Simulation summary

MgZnCd2S2Se2 in Pm by RS-DDH → theoretical band gap 2.4 eV
Sr₃AsBi in Pmmn, orthorhombic by r2SCANh+SOC → theoretical band gap 1.2 eV
Pb2O3 in P21/c, at 16 GPa by r2SCAN50 → theoretical band gap 4.3 eV
YLu₃O₈ in Cm, monoclinic by HSE06 → theoretical band gap 5.8 eV
LiZnBiF₆ in P3, trigonal by PBEsol → theoretical band gap 4.6 eV
AgGa₃As₂S₂ in P4̄m2, tetragonal by MS2 → theoretical band gap 0.6 eV
GeIn₂Te₄ in R3̄m, rhombohedral, on the lattice of GeBi2Te4 by HSE06 → theoretical band gap 0.0 eV
SnGe₂ in I4₁/amd, tetragonal by r2SCAN+SOC → theoretical band gap 0.0 eV
MnFeInGa in Pmmm, -2% biaxial strain in the (010) plane by HSE06 → theoretical band gap 0.0 eV
LaNi₃Cu₂ in Cmmm, orthorhombic by HSE06 → theoretical band gap 0.0 eV [measured: LaNi3Cu2 (Haucke compound, P6/mmm): band gap = 0 eV (a metal, no gap)]
Ga₃Al₂Bi₃Sb₂ in C2, monoclinic by optB86b-vdW → theoretical band gap 0.0 eV
K₂Rb₂SeSO₆ in P3m1, trigonal by HSE06 → theoretical band gap 5.7 eV
Ga₄N₂PAs in P4̄2m, tetragonal by HISS → theoretical band gap 0.3 eV
Mg₄RhNi in I422, tetragonal by vdW-DF3-opt2 → theoretical band gap 0.0 eV
GaAl₂As₃ in I4̄m2, tetragonal, -1% uniaxial strain along [001] by optPBE-vdW → theoretical band gap 1.0 eV
LaAg₄ in I4/mmm, tetragonal by HSE06 → theoretical band gap 0.0 eV
rutile SnO₂ by QSGW → theoretical band gap 4.1 eV [measured: band gap = 3.7 eV (n-type)]
BeZn₃S₄ in P4̄3m, cubic by HSE06 → theoretical band gap 4.0 eV
C₂H₂O₄ in P2₁/c, monoclinic, at 4 GPa by PBEsol+D3(BJ) → theoretical band gap 3.1 eV
TiRh2Si in Fmmm by HISS → theoretical band gap 0.0 eV
Ti₂NiSi in P4/mmm, tetragonal, on the lattice of V2NiSi by HISS → theoretical band gap 0.0 eV
ordered Cd₀.₂₅Zn₀.₇₅Se in P4̄3m, cubic by HSE06 → theoretical band gap 2.1 eV [measured: Cd0.25Zn0.75Se (alloy, F-43m): band gap = 2.46 eV (film, 15 K, photoluminescence)]
In₅AlN₃P₃ in P3m1, trigonal, +3.6% shear strain between [0001] and [1-100] by PBEsol → theoretical band gap 0.0 eV
Cs₂SrCdCl₆ in Fm3̄m, cubic, +1.6% biaxial strain in the (110) plane by PBEsol+D3 → theoretical band gap 4.2 eV